Computed values

When TiW<sub>2</sub>Al<sub>5</sub> (P4/mmm, No. 123) is calculated with HSE, the computed energy band gap is 0.00 eV.

When V4Mn5 (I4/mmm) is calculated with GGA-PBEsol, the volume per atom is 11.3 Å³ per atom.

We ran MACE-MPA-0 (machine-learned potential) on Fe<sub>5</sub>Ni<sub>6</sub>Ga (C2/m, No. 12) (remark: without LO-TO splitting) and found that its maximum zone-center phonon frequency (no LO-TO splitting) is 263 cm⁻¹.

We ran HSE on VCo (Pm-3m) and found that its computed energy band gap is 0.00 eV.

When C<sub>2</sub>N<sub>2</sub>S<sub>2</sub>Se (Pnma, No. 62) (ε<sub>biax</sub> = +3.6% in the (001) plane, all other strains zero) is calculated with r2SCAN+D3(BJ)-ATM, the average electron effective mass is 0.87 m_e.

We ran DFT-LDA on ZrTi2NiSi4 (Pm) (-2.4% biaxial strain in the (001) plane) and found that its mean density of states in a window of roughly ±0.2 eV centred on E<sub>F</sub> is 0.567 states/eV per atom, its strain energy per atom is 9.668 meV/atom and its mean biaxial stress (tension positive) is -3.828 GPa.

When Sc<sub>2</sub>Ti<sub>2</sub>CrAl<sub>3</sub> (I-4m2, No. 119) is calculated with HSE, the volume per atom is 16.8 Å³ per atom.

We ran GGA-PBEsol on LaCrC<sub>2</sub> (Amm2, No. 38) (at 2 GPa) (remark: doubtful: the average over energy may be far from the value at the Fermi level itself, and can even change the other way) and found that its mean density of states in a window of roughly ±0.2 eV centred on E<sub>F</sub> is 0.389 states/eV per atom.

We ran GGA-PBEsol on MgSc<sub>5</sub>Mn<sub>3</sub>Ni<sub>3</sub> (Imm2, No. 44) and found that its net spin moment is 0.59 μB/atom.

When Y<sub>2</sub>ScInN<sub>4</sub> (C2/m, No. 12) is calculated with LAK, the average electron effective mass is 0.40 m_e.

We ran PET-OMat-S (machine-learned potential) on AlBN<sub>2</sub> (P-4m2, No. 115) ((110) in-plane biaxial strain of +1.5%) and found that its strain energy per atom is 5.365 meV/atom and its mean biaxial stress (tension positive) is 6.895 GPa.

When Mo<sub>2</sub>Ru<sub>3</sub> (P3m1, No. 156) is calculated with GGA-PBEsol, the mean density of states in a window of roughly ±0.2 eV centred on E<sub>F</sub> is 0.905 states/eV per atom.

We ran GGA-PBEsol on Rh2Cu4Al (C2/m) and found that its formation enthalpy is -0.20 eV per atom.

We ran PET-OMat-S (machine-learned potential) on Ta<sub>2</sub>Fe<sub>3</sub>Al (P4/mmm, No. 123) and found that its isotropic shear modulus μ (Hill approximation) is 82.69 GPa, its E<sub>VRH</sub> is 217.9 GPa, its stiffness matrix element C11 is 294.9 GPa, its stiffness matrix element C12 is 161.6 GPa, its stiffness matrix element C13 is 142.0 GPa and its stiffness matrix element C33 is 313.9 GPa.

We ran r2SCAN+D3(BJ)-ATM on Pt<sub>3</sub>Si (C2/m, No. 12) ((100) in-plane biaxial strain of -2%) and found that its mean density of states in a window of roughly ±0.2 eV centred on E<sub>F</sub> is 0.211 states/eV per atom, its strain energy per atom is 11.80 meV/atom and its mean biaxial stress (tension positive) is -6.260 GPa.

When Pb<sub>2</sub>Cd<sub>3</sub>SnSe<sub>6</sub> (P3m1, No. 156) is calculated with PET-OMAD-S (machine-learned potential), the lowest q = 0 optical phonon frequency ν<sub>opt</sub> (minus sign if imaginary) is 26.70 cm⁻¹.

We ran PBE0+SOC on Li<sub>2</sub>SiTeO<sub>6</sub> (R3, No. 146) and found that its computed energy band gap is 6.49 eV.

When Sr2RuS4 (I4/mmm) is calculated with SCAN, the mean density of states in a window of roughly ±0.2 eV centred on E<sub>F</sub> is 0.645 states/eV per atom.

When CaGdPTe (R3m, No. 160) is calculated with HSE06+SOC, the net spin moment is 1.74 μB/atom.

When TiIn7 (Fm-3m) is calculated with r2SCAN+D3(BJ)-ATM, the mean density of states in a window of roughly ±0.2 eV centred on E<sub>F</sub> is 0.652 states/eV per atom.

We ran HSE on Ca<sub>2</sub>ZnSn (Fm-3m, No. 225) and found that its volume per atom is 27.2 Å³ per atom.

When Ti2V3Rh (R-3m) (on the lattice of Hf2V3Rh) is calculated with WC, the mean density of states in a window of roughly ±0.2 eV centred on E<sub>F</sub> is 0.715 states/eV per atom.

When In<sub>4</sub>BAs<sub>3</sub>Sb<sub>2</sub> (Cm, No. 8) ((001) in-plane biaxial strain of +1%) is calculated with SG4, the computed energy band gap is 0.00 eV.

We ran GGA-PBEsol on Gd2MoO6 (I-42m) and found that its net spin moment is 1.56 μB/atom.

When Mn<sub>2</sub>CoAl<sub>3</sub> (P4/mmm, No. 123) is calculated with PET-OMat-S (machine-learned potential), the lowest q = 0 optical phonon frequency ν<sub>opt</sub> (minus sign if imaginary) is 146.2 cm⁻¹.

We ran SOGGA11-X on Ga<sub>2</sub>BPAs<sub>2</sub> (Imm2, No. 44) ((001) in-plane biaxial strain of +1%) and found that its computed E<sub>g</sub>^dir is 3.169 eV.

When Zn<sub>2</sub>TlAlCl<sub>4</sub> (Cm, No. 8) (constrained to the Hg<sub>2</sub>TlAlCl<sub>4</sub> lattice) is calculated with SCAN+rVV10, the computed energy band gap is 1.10 eV.

When BaYNaSe<sub>3</sub> (Cmcm, No. 63) is calculated with r²SCAN, the theoretical density is 4.759 g/cm³, the average nearest-neighbour interatomic distance is 2.809 Å, the cell parameter a is 4.394 Å, the lattice parameter b is 14.25 Å, the unit cell dimension c is 10.84 Å and the average Na-site bond length (4 nearest neighbors) is 2.669 Å.

We ran SOGGA on Ca<sub>4</sub>Cu<sub>2</sub>S<sub>5</sub>O (C2/m, No. 12) (remark: doubtful: it includes the strain energy of another functional's geometry) and found that its formation enthalpy is -1.50 eV per atom.

We ran GGA-PBEsol on Nb<sub>5</sub>Se<sub>4</sub> (I4/m, No. 87) and found that its stiffness matrix element C33 is 224.5 GPa, its stiffness matrix element C44 is 77.61 GPa, its polycrystalline Poisson's ratio ν (Hill average) is 0.297, its v<sub>L</sub> (polycrystal) is 5.144 km s⁻¹, its shear sound speed (polycrystalline) is 2.763 km s⁻¹ and its elastic-constant Debye temperature T<sub>D</sub> is 348.1 K. In the lab, it shows a Debye temperature of 298 K (polycrystal, calorimetric, low-temperature heat capacity).

When CdAg<sub>4</sub>As<sub>2</sub> (R-3m, No. 166) is calculated with r²SCAN, the formation enthalpy is 0.08 eV per atom.

We ran HSE on Ga2Al2PAs3 (P3m1) (+2% uniaxial strain along [0001]) and found that its computed energy band gap is 1.74 eV.